1. AgCuSb in No. 216, biaxial ε∥ = -1.5%, (001) plane: BEEF-vdW computed band gap 0.0 eV
2. SbBiTeSe₂ in No. 8: RS-DDH computed band gap 0.8 eV; vs expt.: SbBiTeSe2 (alloy, R-3m): band gap = 0.26 eV (5 K, onset of infrared transmittance)
3. Na2HgSnSe4 in I-4: DFT-PBEsol computed band gap 1.0 eV
4. CaHfAu2 in P4/mmm: AM05 computed band gap 0.0 eV